Within PBEsol, Al3BP3Sb in P3m1 is found to have a lattice constant a of 3.777 Å, a lattice constant c of 12.89 Å, a density of 3.194 g/cm³, a mean distance to the nearest neighbour of 2.309 Å, a shortest distance from P to its first shell of neighbours of 2.245 Å and a longest distance from P to its first shell of neighbours of 2.380 Å.
Within r²SCAN+rVV10, NiC2N2S2 in C2/m is found to have a lattice constant a of 10.40 Å, a lattice constant b of 3.609 Å, a lattice constant c of 6.061 Å, a density of 2.651 g/cm³, a mean distance to the nearest neighbour of 1.413 Å and a β of the conventional cell of 105.6 °. In experiments on it, a = 10.507, b = 3.619, c = 6.163 Å (1.5 K, neutron powder diffraction, on the paper's own axes).